First-principles data

Within rev-vdW-DF2, HfTiS₄ (P2/m, monoclinic) (shear strain of +1.5% between the [010] and [001] directions) (remark: without LO-TO splitting) is found to have a top optical phonon of 346 cm⁻¹.
InAlSb₂ (P3m1, trigonal) (shear strain of +3.6% between the [11-20] and [0001] directions) was studied in GGA-PBEsol, where its mean distance to the nearest neighbour equals 2.707 Å, its shortest distance from Al to its first shell of neighbours equals 2.675 Å and its longest distance from Al to its first shell of neighbours equals 2.720 Å.
Within GGA-PBEsol, Zr₅Al₂C₃ (R-3m, rhombohedral) (ε_biax = -3% in the (0001) plane) is found to have a lattice constant a of 3.203 Å, a lattice constant c of 52.39 Å, a density of 5.844 g/cm³, a mean distance to the nearest neighbour of 2.399 Å, a shortest distance from Zr to its first shell of neighbours of 2.210 Å and a longest distance from Zr to its first shell of neighbours of 2.331 Å.
IrPdGe (P-62m, hexagonal) was studied in GGA-PBE, where its lattice constant a equals 6.475 Å, its lattice constant c equals 3.828 Å, its density equals 13.30 g/cm³ and its mean distance to the nearest neighbour equals 2.510 Å.
sulfur (S) (P3₂21, trigonal) was studied in PBEsol+D3(BJ), where its volume equals 20.7 Å³ per atom. In experiments on S (Fddd), the volume is 26.15 Å³/atom (293 K, diffraction).
Within GGA-PBEsol, Sr₄Te₃Se (Pm-3m, cubic) is found to have a lowest optical phonon at the zone centre (negative if imaginary) of 48.48 cm⁻¹, a mean electronic relative permittivity of 6.077, a long-wavelength refractive index (mean over directions) of 2.465 and a birefringence (extraordinary less ordinary index) of 0.000.
ZrPtSe₄ (P2/m, monoclinic) was studied in PBE+D3(BJ), where its energy of formation equals -0.76 eV per atom.
HfTiBN (R3m) (-0.5% biaxial strain in the (0001) plane) was studied in PET-MAD-S 1.6 (machine-learned potential), where its energy relative to the unstrained cell equals 0.769 meV/atom and its mean in-plane stress, positive in tension equals -2.194 GPa.
EuPd2 (Fd-3m) was studied in GGA-PBEsol, where its largest spin moment on one atom equals 6.550 μB. When EuPd2 (Fd-3m) is measured, the ordered moment is 7 μB (single crystal, for Eu, magnetization).
Within MACE-MPA-0 (machine-learned potential), cubic double perovskite ScPb₂TaO₆ is found to have an energy of formation of -2.51 eV per atom.
Sn3Ge4Si3 (Cm) (-3% biaxial strain in the (001) plane) was studied in GGA-PBEsol, where its density of states within about 0.2 eV of the Fermi level equals 0.139 states/eV per atom, its energy relative to the unstrained cell equals 17.02 meV/atom and its mean in-plane stress, positive in tension equals -3.342 GPa.
AlTaN₂O (C2/m, monoclinic) (ε_biax = +2.4% in the (001) plane) was studied in GGA-PBEsol, where its lattice constant a equals 7.781 Å, its lattice constant b equals 8.081 Å, its lattice constant c equals 5.060 Å, its density equals 6.854 g/cm³, its mean distance to the nearest neighbour equals 1.936 Å and its shortest distance from O to its first shell of neighbours equals 1.997 Å.
Within GGA-PBE, Ba₂Ca₃Co₂Sb₆ (Pbam, orthorhombic) is found to have a net moment of 0.20 μB per atom.
Hg₃Zn₂S₃Se₂ (Cm, monoclinic) was studied in r²SCAN, where its mean distance from the Hg site to its 4 nearest neighbours equals 2.607 Å.
IrPtGeSi (P21/m) was studied in MACE-MPA-0 (machine-learned potential), where its volume equals 15.6 Å³ per atom.
PbTiO2Te (I4mm) was studied in PBE+SOC, where its density of states within about 0.2 eV of the Fermi level equals 0.300 states/eV per atom.
NaAg₄Sn₂ (R-3m, rhombohedral) was studied in SevenNet-0 (machine-learned potential) (remark: without LO-TO splitting), where its top optical phonon equals 169 cm⁻¹.
HfO2 (P42/nmc) (+2% uniaxial strain along [001], other dimensions held) was studied in GGA-PBEsol, where its mean distance to the nearest neighbour equals 2.060 Å, its shortest distance from Hf to its first shell of neighbours equals 2.060 Å and its longest distance from Hf to its first shell of neighbours equals 2.060 Å.
TiV₂NbS₈ (Cmm2, orthorhombic) was studied in DFT-LDA (remark: doubtful: it includes the strain energy of another functional's geometry), where its energy of formation equals -1.07 eV per atom.
GeSi₂O₆ (C222, orthorhombic) (+1% uniaxial deformation along [001]) was studied in GGA-PBEsol (remark: doubtful), where its hole mass (harmonic mean over directions) equals 2.774 m_e.
tetragonal zirconia was studied in GGA-PBEsol, where its energy relative to the fluorite structure equals -19.17 meV/atom.
Ag2In3 (C2/m) was studied in GGA-PBEsol, where its density of states within about 0.2 eV of the Fermi level equals 0.346 states/eV per atom.
NaSbTe₂ (R-3m, rhombohedral) was studied in GGA-PBEsol, where its volume equals 30.9 Å³ per atom.
Within rev-vdW-DF2, MgGeSn4O6 (P4mm) (at 3 GPa) is found to have a lattice constant a of 3.820 Å, a lattice constant c of 12.77 Å, a density of 5.951 g/cm³, a mean distance to the nearest neighbour of 2.136 Å, a shortest distance from O to its first shell of neighbours of 1.967 Å and a longest distance from O to its first shell of neighbours of 2.248 Å.
Within GGA-PBE, Ga₇AlAs₈ (Cm, monoclinic) (ε_biax = -1% in the (100) plane) is found to have a longest distance from Ga to its first shell of neighbours of 2.496 Å and a strain normal to the (100) plane of 0.466 %.
CuSnF6 (R-3) (+2% uniaxial strain along [0001]) was studied in GGA-PBEsol, where its mean transverse strain equals -1.251 %.
Within PET-OMAD-S (machine-learned potential), Ga₅BN₄P₂ (P3m1, trigonal) is found to have an energy of formation of -0.41 eV per atom.
Ga7PAs6 (R3) was studied in GFN1-xTB (tight binding), where its elastic constant C44 equals 26.19 GPa, its Poisson's ratio (Hill average) equals 0.283, its Vickers hardness (empirical estimate) equals 4.392 GPa, its longitudinal speed of sound in a polycrystal equals 4.467 km/s, its transverse speed of sound in a polycrystal equals 2.455 km/s and its elastic Debye temperature equals 283.2 K.
Within DFT-LDA, Al₂CS (R3m, rhombohedral) (+2% uniaxial deformation along [11-20]) is found to have a lowest optical phonon at the zone centre (negative if imaginary) of 141.3 cm⁻¹.
Within DFT-LDA, a 2D slab of GeSSe is found to have a mean in-plane Young's modulus of the sheet of 52.22 N/m.
Within GGA-PBEsol, TiTaSiGe (Pmmm, orthorhombic) (ε_biax = -2% in the (001) plane) is found to have a calculated band gap of 0.00 eV.
Within GGA-PBEsol, PtSe (P4₂/mmc, tetragonal) is found to have a volume of 21.3 Å³ per atom.